formula  space group  system  measured  theory  remark  result
D022 tantalum trialuminide  I4/mmm  -2% [110] uniaxial strain  unstrained TaAl3 (I4/mmm): volume = 15.75 Å³/atom (293 K, diffraction)  r2SCAN  -  cell volume per atom 15.4 Å3/atom
tetragonal zirconium oxysulfide  -  +0.75% equibiaxial strain in (001)  -  PET-OMat-S (machine-learned potential)  -  strain-induced change in total energy 1.399 meV/atom; direction-averaged in-plane stress σip (positive for tension) 2.181 GPa
gallium(II) sulfide  -  two-dimensional crystal, in-plane εxx = εyy = +4.8%  -  PET-OMat-S (machine-learned potential)  without LO-TO splitting  ω_max(Γ) 313 cm-1
Ga2AlN3  Imm2  +1% [010] uniaxial strain  -  r2SCAN  -  lattice parameter a 3.154 Å; unit-cell edge length b 9.547 Å; lattice constant c 4.425 Å; density 5.196 g/cc; average distance from each atom to its closest neighbor 1.910 Å; smallest first-neighbour distance of aluminum 1.890 Å
BePtS3  Cmcm  under 4 GPa pressure  -  PBE  -  cell volume per atom 17.7 Å3/atom
Co3Pd2Ge2Si3  Cmmm  -  -  AM05  doubtful  N(E) within ~0.2 eV of EF 0.543 states/eV per atom
Al4PAs3  Pmm2  -  -  PBEsol  doubtful  hole effective mass (harmonic mean over directions) 0.277 m₀
Hf2S3Se  Cm  on the lattice of Mo2S3Se  -  PBE+D3(BJ)  -  average distance from each atom to its closest neighbor 2.462 Å; mean distance d_avg of the 6 nearest atoms from the Hf site 2.513 Å
chlorargyrite (silver chloride)  -  -  electronic permittivity = 4 (square of refractive index), refractive index = 2.002 (single crystal, long-wavelength electronic limit n_inf, extrapolated)  PBE  -  average ε∞ 4.947; polarization-averaged long-wavelength refractive index 2.224; linear birefringence (e-ray index minus o-ray index) 0.000
RuIrSi4  P4/mmm  -1% biaxial strain in the (110) plane  -  PBE  -  lattice parameter a 3.916 Å; lattice constant c 6.024 Å; density 7.293 g/cc; average distance from each atom to its closest neighbor 2.464 Å; smallest first-neighbour distance of ruthenium 2.460 Å; longest center-to-vertex distance in the Ru coordination polyhedron 2.460 Å
Pb2SnTiO6  Fm-3m  at 4.5 GPa  -  PBEsol  -  lattice parameter a 7.928 Å; density 9.025 g/cc; average distance from each atom to its closest neighbor 2.117 Å; smallest first-neighbour distance of tin 2.030 Å; longest center-to-vertex distance in the Sn coordination polyhedron 2.030 Å; change in cell volume -2.382 %
HfZr3O8  I-42m  -  -  SCAN  doubtful: it includes the strain energy of another functional's geometry  formation enthalpy -3.83 eV/atom
L12 Ni3Au  -  -  -  LDA  doubtful  Fermi velocity averaged over the Fermi surface 1.887 10⁵ m/s
Rb2TeO3  C2/m  +1% biaxial strain in the (010) plane  -  PBEsol  -  lattice parameter a 11.74 Å; unit-cell edge length b 6.399 Å; lattice constant c 7.529 Å; density 4.093 g/cc; average distance from each atom to its closest neighbor 2.208 Å; smallest first-neighbour distance of oxygen 1.871 Å
PbSnTe2  R-3m  -  -  PBEsol  -  cell volume per atom 33.6 Å3/atom
TaNbW2S4Se4  P-6m2  -1.6% biaxial strain in the (0001) plane  -  PBE+D3(BJ)  without LO-TO splitting  ω_max(Γ) 416 cm-1